potassium fluoride in Fm-3m, +0.5% uniaxial strain along [111] by CHGNet 0.3.0 (machine-learned potential) → E(ε) − E(0) 0.033 meV per atom, uniaxial tensile stress (negative in compression) 0.112 GPa
ordered In0.5Ga0.5P0.5As0.5 in P-4m2, -0.75% biaxial strain in the (001) plane by DFT (PBEsol) → V/N 23.8 Å^3/atom
ordered Hg0.5Cd0.5Se0.5Te0.5 in R3m by Stillinger-Weber (force field) → GH 20.34 GPa, E_VRH 53.32 GPa, stiffness matrix element C11 75.17 GPa, stiffness matrix element C12 32.44 GPa, stiffness matrix element C13 31.49 GPa, stiffness matrix element C33 80.98 GPa
Ta3Ru2Rh2Co5 in Pmm2 by DFT (PBE) → E_form -0.29 eV per atom
Ti2HfCN2 in Immm, -1.6% biaxial strain in the (100) plane by DFT (PBEsol) → V/N 10.1 Å^3/atom
hafnium germanate in Cmmm by DFT-LDA → bulk modulus 245 GPa [experimental value: HfGeO4 (I41/a): bulk modulus = 242 GPa]
wolfram by SevenNet-0 (machine-learned potential) → GH 31.34 GPa, E_VRH 90.87 GPa, stiffness matrix element C11 366.9 GPa, stiffness matrix element C12 267.1 GPa, stiffness matrix element C44 22.75 GPa, polycrystalline Poisson's ratio ν (Hill average) 0.450 [experimental value: shear modulus = 150 GPa, Young's modulus = 411 GPa (isotropic), C11 = 522 GPa, C12 = 198 GPa (cubic, single crystal, 293 K), C44 = 160.7 GPa (single crystal, 300 K, adiabatic), Poisson's ratio = 0.29 (soft)]
ordered Li2HgSi0.5Ge0.5O4 in Pm by MACE-MPA-0 (machine-learned potential) → GH 34.83 GPa, E_VRH 90.00 GPa
Janus SnSSe, +1.2% biaxial strain in the (0001) plane by DFT-LDA → calculated direct gap Eg,dir 0.715 eV
HfZr3Si4 in Pm by DFT (PBE) → crystal density 6.659 g/cm3, average distance from each atom to its closest neighbor 2.606 angstrom, a 5.303 angstrom, b-axis length 3.800 angstrom, lattice parameter c 6.985 angstrom, β angle of the conventional unit cell 90.08 deg
carbon dioxide in P6322 by HSE06@PBE → calculated direct gap Eg,dir 8.153 eV
GaAlN2 in P4/mmm, on the lattice of ScAlN2 by r2SCAN meta-GGA → bulk modulus 146 GPa
sodium chromium oxide in C2/m by DFT (PBEsol) → V/N 10.0 Å^3/atom
LuScSi2O7 in C2, -0.75% uniaxial strain along [100] by SevenNet-l3i5 (machine-learned potential) → V/N 12.2 Å^3/atom
NaCrMnO4 in Pnma by PBE+U → net magnetic moment μ 0.86 Bohr magnetons per atom
HfGeSi4N8 in I-4, +1% uniaxial strain along [001] by GFN1-xTB (tight binding) → effective mass of electrons 1.16 m_e
Pt4AgCuIn2 in P4/mmm by MACE-MPA-0 (machine-learned potential) → lowest zone-center optical phonon frequency (negative if imaginary) 62.55 cm^-1
CdScAlO4 in R3m by DFT (PBEsol) → effective mass of electrons 0.32 m_e
LiAlTe2 in I-42d, on the lattice of LiGaTe2 by mBJ → calculated VBM–CBM gap 3.07 eV
SnPbSeTe in P4/mmm, -1.5% uniaxial strain along [001] by DFT (PBE) → V/N 31.5 Å^3/atom
HfSiO4 in P21/c by r2SCAN meta-GGA → directional harmonic mean hole mass ⟨1/mh*⟩⁻¹ 2.031 m_e
Cd5ZnS5Se in P3m1 by PET-OMAD-S (machine-learned potential) → lowest zone-center optical phonon frequency (negative if imaginary) 24.33 cm^-1
Hf3Zr2CN4 in R3m by AM05 (remark: doubtful) → electronic density of states near the Fermi level (within about 0.2 eV) 0.317 states/eV per atom
Pt2Bi3As in P21, on the lattice of Pt2Bi3P by DFT (PBEsol) → average distance from each atom to its closest neighbor 2.626 angstrom, mean distance between the arsenic site and the 4 closest atoms 2.601 angstrom
ordered MgS0.5Te0.5 in P3m1 by DFT-LDA → V/N 26.7 Å^3/atom
ordered In0.5Ga0.5P in P3m1, +1.6% biaxial strain in the (0001) plane, other dimensions held by GFN1-xTB (tight binding) (remark: without LO-TO splitting) → highest-frequency Γ mode without LO–TO splitting 326 cm^-1 [experimental value: unstrained In0.5Ga0.5P (alloy, F-43m): highest zone-centre phonon = 372 cm⁻¹ (infrared transmission)]
ordered Ga0.6Al0.4Sb in R3m, +1.5% uniaxial strain along [11-20] by DFT (PBE) → a 4.404 angstrom, lattice parameter c 53.70 angstrom, crystal density 4.770 g/cm3, average distance from each atom to its closest neighbor 2.694 angstrom, distance from gallium to the closest atom in its first coordination shell 2.689 angstrom, longest center-to-vertex distance in the Ga coordination polyhedron 2.709 angstrom
Al3As2Sb in I-4m2 by AM05 → E_form -0.26 eV per atom
ordered Sn0.125Si0.875C in P3m1, -1.2% biaxial strain in the (0001) plane by r2SCAN+SOC → effective mass of electrons 0.39 m_e
BaLi9Co2 in P6/mmm by MACE-MPA-0 (machine-learned potential) → lowest zone-center optical phonon frequency (negative if imaginary) 44.61 cm^-1
In2Ga2SeTe3 in Fmm2, +2.4% biaxial strain in the (001) plane by PET-OMAD-S (machine-learned potential) → V/N 28.4 Å^3/atom
HgNiO2 in R-3m, on the lattice of CdNiO2 by DFT (PBEsol) → average distance from each atom to its closest neighbor 2.117 angstrom, mean distance between the mercury site and the 6 closest atoms 2.482 angstrom